Calculated properties

## Ta4CuNi2 in Cmmm
r2SCAN+rVV10 results
mean atomic volume: 14.6 Å3/atom

## Ag4 Mg3 Sc1 in No. 123
MACE-MPA-0 (machine-learned potential) results
mean atomic volume: 19.1 Å3/atom

## K6F4BrCl in C2/m
SevenNet-l3i5 (machine-learned potential) results
mean atomic volume: 25.9 Å3/atom

## InAl3P2As2 in Cm
GAM results
mean atomic volume: 23.5 Å3/atom

## TaCo2P2 in P-3m1
AM05 results
mean atomic volume: 12.8 Å3/atom

## ordered InP0.75As0.25 in No. 156, uniaxially strained by +1.6% along [0001]
GGA-PBEsol results
mean atomic volume: 26.3 Å3/atom

## palmierite-type Ba3V2O8, uniaxially strained by +1.5% along [1-100]
PET-OMAD-S (machine-learned potential) results
mean atomic volume: 15.7 Å3/atom
observed: unstrained Ba3V2O8 (R-3m): volume 15.70 Å³/atom (diffraction)

## AgGaS2 in R3m
DFT-LDA results
mean atomic volume: 18.0 Å3/atom
observed: AgGaS2 (I-42d): volume 21.30 Å³/atom (diffraction)

## Cd2 Mg3 O6 Zn1 in No. 1
HSE results
mean atomic volume: 13.2 Å3/atom

## B3As2Sb in I-4m2
WC results
mean atomic volume: 15.0 Å3/atom

## Ba1 O2 Zn1 in No. 63, biaxial ε_∥ = -1.5%, (001) plane
HSE results
mean atomic volume: 15.3 Å3/atom
observed: unstrained Ba1 O2 Zn1 (P3121): volume 16.84 Å³/atom (diffraction)

## ordered CSi0.5Ge1.5 in No. 8
GGA-PBEsol results
mean atomic volume: 14.5 Å3/atom